Simulation summary

According to PBEsol, AlCuMnZn in P4mm, tetragonal has a magnetic moment of 0.6 μB/atom.
At the LDA level, CoNiO₂ in P2/m, monoclinic ((001) plane strained biaxially by -2.4%) shows a magnetic moment of 0.0 μB/atom.
According to PBEsol, AgAu₂Co in C2/m, monoclinic (-0.8% strain applied along the [100] axis) has a magnetic moment of 0.4 μB/atom.
According to LDA, ReS₄Ti in P6̄m2, hexagonal has a magnetic moment of 0.0 μB/atom.
According to vdW-DF-cx, Hf₂NbO₈Ti in P2, monoclinic (+1.5% strain applied along the [010] axis) has a magnetic moment of 0.1 μB/atom.
According to PBEsol, an isolated sheet of Bi₂MnSe₄ has a magnetic moment of 0.7 μB/atom.
At the PBE level, CdCo₂Fe in Fm3̄m, cubic shows a magnetic moment of 1.3 μB/atom.
According to WC, L12 Co₃Pd (same cell size and shape as PdCu₃) has a magnetic moment of 1.4 μB/atom.
At the LAK level, B₂FeMn in P2₁/m, monoclinic shows a magnetic moment of 1.1 μB/atom. When B2FeMn (alloy, Pnma) is measured, the saturation moment per atom is 0.6816 μB (magnetometry).
At the AM05 level, FeNi₂Pt in Pmmm, orthorhombic ((001) in-plane biaxial strain of +2.4%, no out-of-plane cell relaxation) shows a magnetic moment of 1.1 μB/atom.
At the PBEsol level, B₂CoFe in Pmc2₁, orthorhombic shows a magnetic moment of 0.3 μB/atom.
At the PBE+U level, SrCuMnF6 in P-31c shows a magnetic moment of 0.4 μB/atom.